Simulation summary

* ZrIrPtAu (space group Pmmm): r²SCAN density of states within about 0.2 eV of the Fermi energy 0.118 states/eV per atom
* LiAgGa2S4 (space group I-42m), under biaxial strain of +2.4% in the (001) plane, other dimensions fixed: HSE06 (remark: without LO-TO splitting) ω_max(Γ) 342 1/cm
* IrO2 (space group P42/mnm), +1.5% uniaxial strain along [001]: HSE06 density of states within about 0.2 eV of the Fermi energy 0.390 states/eV per atom
* Ca4As2HI (space group R-3m): PBEsol (remark: without LO-TO splitting) ω_max(Γ) 664 1/cm
* Au2In3Sn (space group P-4m2): LDA heat of formation -0.25 eV per atom
* Zr3VO (space group Pm-3m): HSE06 bulk modulus B0 157 GPa
* Pt7Ni (space group Fm-3m): N12 (remark: doubtful) net magnetization 0.25 μB/atom
* L12 Fe3Ge: mBEEF density of states within about 0.2 eV of the Fermi energy 0.483 states/eV per atom, average band velocity magnitude at EF 4.593 10⁵ m/s, spin polarization near the Fermi level 8.20 %, maximum spin magnetic moment on a single atom 2.587 μ_B; vs expt.: ordered moment = 2.2 μB (for Fe, magnetization and Mossbauer spectroscopy)